First-principles data

[DFT-r2SCAN] LiHo2In [#225]: V/N = 25.3 Å³/atom
[DFT-r2SCAN] Tl2S (thallium(I) sulfide) [#186]: V/N = 31.7 Å³/atom [experiment: Tl2S (R3): volume = 28.91 Å³/atom (diffraction)]